Formula & Symmetry & Case & Functional & Remark & Result & measured \\
\hline
Ta2Si3C2Ge3 & Imm2 & - & DFT-PBE & - & enthalpy of formation 0.30 eV atom⁻¹ & - \\
AlN & Fm-3m & -0.8% biaxial strain in the (111) plane & MEAM (force field) & - & volume per atom 8.4 Å³/atom & unstrained AlN (P63mc): volume = 10.43 Å³/atom (diffraction) \\
Li2TaNbO6 & C2/m & - & r2SCAN+rVV10 & - & energy relative to the C2 ordering -0.550 meV/atom & - \\
LiAu2 & P-3m1 & - & DFT-PBEsol & - & enthalpy of formation -0.32 eV atom⁻¹ & - \\
Heusler MnFe2Al & Fm-3m & on the lattice of VFe2Al & DFT-PBEsol & - & magnetic moment 0.51 μ_B/atom & unstrained MnFe2Al (Fm-3m): saturation moment per atom = 0.3425 μB (2 K, spontaneous magnetization) \\
Hf4ZrC4O & R3m & +1.6% uniaxial strain along [1-100] & optB88-vdW & - & density of states within about 0.2 eV of the Fermi energy 0.276 states/eV per atom & - \\
Ga2PAs & P3m1 & - & DFT-r2SCAN & - & calculated direct band gap 1.053 eV & GaP0.5As0.5 (alloy, F-43m): smallest direct gap = 2.04 eV (polycrystal, 1e+17 carriers per cm³, 300 K, electroreflectance) \\
PrFe2GaPb & I4mm & - & DFT (LDA) & not the ground state & volume per atom 18.5 Å³/atom & - \\
SbBN2 & Pmmn & - & DFT (LDA) & - & density of states within about 0.2 eV of the Fermi energy 0.258 states/eV per atom & - \\
NbFeCoSi & F-43m & +3% uniaxial strain along [110] & DFT-PBEsol & - & density of states within about 0.2 eV of the Fermi energy 0.320 states/eV per atom; mean Fermi speed 2.493 10⁵ m/s; spin polarisation near the Fermi level 82.45 %; largest atomic spin magnetic moment 1.088 Bohr magnetons; strain energy per atom 7.397 meV/atom; uniaxial stress σ (positive in tension) 6.707 GPa & - \\
W2ReO9 & Cmmm & - & PET-OMat-S (machine-learned potential) & - & frequency of the lowest Γ-point optical mode (negative values denote imaginary frequencies) 72.07 cm^-1 & - \\
ZrSiC2 & P3m1 & P3m1 order with 12% unlike pairs & DFT-PBEsol & - & enthalpy of formation -0.07 eV atom⁻¹ & - \\
GeSiO4 & Cm & -2% biaxial strain in the (100) plane & DFT-PBE & - & electron band mass 0.65 m0 & - \\
HfSnSe2Te2 & - & sheet, -0.5% biaxial strain in its plane & MACE-MPA-0 (machine-learned potential) & - & strain energy per atom 0.444 meV/atom; average in-plane stress (tensile positive) -0.310 N/m & - \\
HfWTi2O8 & Pm & -3% uniaxial strain along [100] & DFT-r2SCAN & - & density of states within about 0.4 eV of the Fermi energy 0.475 states/eV per atom; strain energy per atom 4.467 meV/atom; uniaxial stress σ (positive in tension) -3.967 GPa & - \\
In2PI & P3m1 & at 4.5 GPa & PBE+D3(BJ) & - & relative volume change -11.45 % & - \\
GaAl2As3 & Imm2 & +3% biaxial strain in the (001) plane & DFT-PBEsol & - & longest As–neighbour distance in the first coordination sphere 2.493 Å; perpendicular strain ε⊥ along the (001) normal -3.073 % & - \\
Zn5SeTe4 & R3m & - & MACE-MPA-0 (machine-learned potential) & - & frequency of the lowest Γ-point optical mode (negative values denote imaginary frequencies) 29.57 cm^-1 & - \\
RbMg2AsSe & I-4m2 & -1% biaxial strain in the (001) plane & PBEsol+D3 & without LO-TO splitting & highest-frequency Γ mode without LO–TO splitting 330 cm^-1 & - \\
VHfZrNbO8 & I-4 & at 3 GPa & DFT-r2SCAN & - & relative volume change -1.501 % & - \\
WMoS4 & - & sheet & WC & - & calculated direct band gap 1.819 eV & - \\
AuCu3-type YSn3 & Pm-3m & - & DFT-PBE & - & volume per atom 26.4 Å³/atom & - \\
scandium niobate (ScNbO4) & P-4m2 & at 3 GPa & PBE0 & - & calculated direct band gap 4.275 eV & ScNbO4 (monoclinic wolframite-type, P2/c) at ambient pressure: band gap = 4.8 eV (powder, UV-vis diffuse reflectance) \\
Bi3Te2Se & P3m1 & -1% biaxial strain in the (0001) plane & PBE+D3(BJ) & - & cell length a 4.318 Å; lattice parameter c 23.60 Å; ρ_calc 8.378 g/cc; mean nearest-neighbor separation 3.028 Å; shortest Se nearest-neighbour distance 2.902 Å; longest Se–neighbour distance in the first coordination sphere 2.919 Å & - \\
Zr2HfTiO8 & Immm & - & DFT-PBEsol & - & calculated band-gap energy 2.55 eV & - \\
PdNiSi2 & Pmn21 & - & PET-OMat-S (machine-learned potential) & - & frequency of the lowest Γ-point optical mode (negative values denote imaginary frequencies) 101.1 cm^-1 & - \\
Mo2Ru2CN3 & P3m1 & - & TPSS & - & density of states within about 0.2 eV of the Fermi energy 0.830 states/eV per atom & - \\
monoclinic tungstic oxide & P21/c & +2% uniaxial strain along [100], other dimensions held & DFT-PBE & - & strain energy per atom 2.615 meV/atom; uniaxial stress σ (positive in tension) 3.322 GPa & - \\
MnZnS2 & Cm & +0.75% biaxial strain in the (001) plane & PET-OMat-S (machine-learned potential) & - & volume per atom 21.4 Å³/atom & - \\
InGaPAs & P3m1 & - & PET-OMAD-S (machine-learned potential) & - & frequency of the lowest Γ-point optical mode (negative values denote imaginary frequencies) 50.42 cm^-1 & - \\
EuRu4P12 & Im-3 & - & DFT (LDA) & without LO-TO splitting & highest-frequency Γ mode without LO–TO splitting 437 cm^-1 & - \\
cubic barium tin oxide & - & - & revPBE & - & electron band mass 0.13 m0 & BaSnO3 (cubic perovskite, Pm-3m): electron mass = 0.19 m_e (film, 1.6e+19 carriers per cm³, n-type, at or below this carrier density) \\